| Compound | Symmetry | Case | Method | Result | observed |
|---|---|---|---|---|---|
| Rb2Li2SeS | P21/m | - | HSE06@PBE | calculated maximum gap around the Fermi energy 3.464 eV; calculated energy gap between occupied and unoccupied states 3.464 eV | - |
| cotunnite-type CaH2 | Pnma | - | LAK | calculated maximum gap around the Fermi energy 3.794 eV; calculated energy gap between occupied and unoccupied states 3.794 eV | - |
| InGaZnO4 (indium gallium zinc oxide) | R3m | - | PBE0 | calculated maximum gap around the Fermi energy 3.685 eV; calculated energy gap between occupied and unoccupied states 3.685 eV | InGaZnO4 (R-3m): band gap = 3.5 eV (single crystal) |
| InGaAlP3 | P3m1 | neutral P vacancy (next to 1 Al and 3 Ga), 24-atom cell | HSEsol | calculated maximum gap around the Fermi energy 0.283 eV; calculated energy gap between occupied and unoccupied states 0.000 eV | - |
| 3R-InSe | - | - | HSE06@PBE | calculated maximum gap around the Fermi energy 1.013 eV; calculated energy gap between occupied and unoccupied states 1.013 eV | band gap = 1.25 eV (γ, single crystal, 298 K, PL peak energy, exfoliated multilayer flake about 20 nm thick, photoluminescence) |
| ZrTiO4 | I-4m2 | - | LDA+U | calculated maximum gap around the Fermi energy 2.390 eV; calculated energy gap between occupied and unoccupied states 2.390 eV | ZrTiO4 (alloy, Pbcn): band gap = 3.65 eV (diffuse reflectance at room temperature) |
| InGa3P2As2 | Pmm2 | +1% (001) epitaxial strain, {001} in tetragonal indexing | PBE | calculated maximum gap around the Fermi energy 0.655 eV; calculated energy gap between occupied and unoccupied states 0.655 eV | - |
| Li3BN2 | I41/amd | neutral B vacancy, 24-atom cell | r2SCAN | calculated maximum gap around the Fermi energy 1.311 eV; calculated energy gap between occupied and unoccupied states 0.831 eV | - |
| wurtzite GaN | P63mc | O-for-N substitution, +2% equibiaxial strain parallel to (0001), O doping level 4.17% | r2SCAN | calculated maximum gap around the Fermi energy 1.957 eV; calculated energy gap between occupied and unoccupied states 0.000 eV | undoped GaN (wurtzite, P63mc): band gap = 3.39 eV (298 K) |
| CaCl2-type GeO2 | - | (100) biaxial strain, ε_∥ = -1% | HSE06@PBE | calculated maximum gap around the Fermi energy 3.550 eV; calculated energy gap between occupied and unoccupied states 3.550 eV | unstrained GeO2 (amorphous): optical gap = 5.63 eV |
| CuPt-ordered AlGaAs2 | - | - | HSE06@PBE | calculated maximum gap around the Fermi energy 1.357 eV; calculated energy gap between occupied and unoccupied states 1.357 eV | - |
| Cd3ZnSeTe3 | R3m | Sb-for-Te substitution (next to 1 Cd and 3 Zn), substituted fraction x = 1/12 | WC | calculated maximum gap around the Fermi energy 0.308 eV; calculated energy gap between occupied and unoccupied states 0.000 eV | - |
| ScBiO3 (scandium bismuth oxide) | R3c | - | PBE | calculated maximum gap around the Fermi energy 3.129 eV; calculated energy gap between occupied and unoccupied states 3.129 eV | - |
| HfTiO4 (hafnium titanium oxide) | Pmma | Pd-for-Ti substitution, Pd doping level: 25% | LDA+SOC | calculated maximum gap around the Fermi energy 1.091 eV; calculated energy gap between occupied and unoccupied states 1.091 eV | HfTiO4 (orthorhombic, Pbcn): optical gap = 3.42 eV (nanostructure, nanocrystalline sputtered film, allowed indirect transition, optical transmission) |
| Li4GeS3O | Cmc21 | - | PBE | calculated maximum gap around the Fermi energy 1.856 eV; calculated energy gap between occupied and unoccupied states 1.856 eV | - |
| Sr2MgB2S6 | C2/m | P-for-S substitution (3-fold site), substituted fraction x = 1/18 | PBE0 | calculated maximum gap around the Fermi energy 2.445 eV; calculated energy gap between occupied and unoccupied states 2.445 eV; total spin moment m_s of the cell 1 Bohr magnetons; highest spin magnetic moment among all atomic sites 0.186 Bohr magnetons | - |
| WMoS2Se2 | Pm | Cl-for-Se substitution (site 1 of 4), Cl doping level: 25% | LAK | calculated maximum gap around the Fermi energy 0.521 eV; calculated energy gap between occupied and unoccupied states 0.000 eV | WMoS2Se2 (alloy, P63/mmc): optical gap = 1.74 eV (nanostructure, UV-Vis absorbance) |
| TiGeN2O | Cm | C-for-N substitution (4-fold site), C doping level: 8.33% | LDA+U | calculated maximum gap around the Fermi energy 1.768 eV; calculated energy gap between occupied and unoccupied states 0.285 eV | - |
| Mo2S3Se | Pmn21 | neutral S-site vacancy (site 2 of 3), cell size N_atoms = 24 | PBE0@PBE | calculated maximum gap around the Fermi energy 1.532 eV; calculated energy gap between occupied and unoccupied states 1.532 eV | Mo2S3Se (alloy, P63/mmc): optical gap = 1.79 eV (1 layer, photoluminescence) |
| YSc5N6 (yttrium scandium nitride) | C2/m | - | HSEsol | calculated maximum gap around the Fermi energy 0.878 eV; calculated energy gap between occupied and unoccupied states 0.878 eV | - |
| Cd3Hg3STe5 | Cm | neutral Te-site vacancy (site 3 of 5), cell size N_atoms = 36 | PBEsol | calculated maximum gap around the Fermi energy 0.373 eV; calculated energy gap between occupied and unoccupied states 0.373 eV | - |
| LiHS | Ama2 | - | PBE | calculated maximum gap around the Fermi energy 3.425 eV; calculated energy gap between occupied and unoccupied states 3.425 eV | - |
| Al3AsSb2 | Cm | - | r2SCAN | calculated maximum gap around the Fermi energy 1.329 eV; calculated energy gap between occupied and unoccupied states 1.329 eV | - |
| MgCdSn2O6 | R3 | - | r2SCAN | calculated maximum gap around the Fermi energy 2.472 eV; calculated energy gap between occupied and unoccupied states 2.472 eV | - |
| GeSi4 | R3m | - | GFN1-xTB (tight binding) | calculated maximum gap around the Fermi energy 0.440 eV; calculated energy gap between occupied and unoccupied states 0.440 eV | Si0.8Ge0.2 (alloy, amorphous): optical gap = 1.62 eV (film, hydrogenated (a-Si1-xGex:H), glow discharge) |
| WMo3Se4Te4 | Pm | As substituting for Te (site 4 of 4), 12.5% As | vdW-DF-cx | calculated maximum gap around the Fermi energy 0.558 eV; calculated energy gap between occupied and unoccupied states 0.000 eV | - |
| WMoS3Se | P3m1 | - | PBE0@PBE | calculated maximum gap around the Fermi energy 2.060 eV; calculated energy gap between occupied and unoccupied states 2.060 eV | - |
| antifluorite Mg2Si | - | - | SCAN | calculated maximum gap around the Fermi energy 0.428 eV; calculated energy gap between occupied and unoccupied states 0.428 eV | band gap = 0.77 eV (cubic) |
| 6H-ZnS | P63mc | neutral Zn self-interstitial, cell size N_atoms = 36 | r2SCAN | calculated maximum gap around the Fermi energy 1.607 eV; calculated energy gap between occupied and unoccupied states 1.133 eV | undoped ZnS (6H, P63mc): band gap = 3.84 eV |
| GaAl7N8 | Pm | neutral N vacancy (site 3 of 8), 32-atom cell | PBE | calculated maximum gap around the Fermi energy 2.739 eV; calculated energy gap between occupied and unoccupied states 0.000 eV | - |
| SnGeBi4Te8 | P-1 | Sb-for-Te substitution (site 2 of 4), substituted fraction x = 1/16 | r²SCAN+rVV10 | calculated maximum gap around the Fermi energy 0.464 eV; calculated energy gap between occupied and unoccupied states 0.000 eV | - |
| alpha-GeTe | - | - | PBEsol | calculated maximum gap around the Fermi energy 0.394 eV; calculated energy gap between occupied and unoccupied states 0.394 eV | optical gap = 0.8 eV (crystalline, approximate absorption edge, probably Burstein-shifted above the true gap) |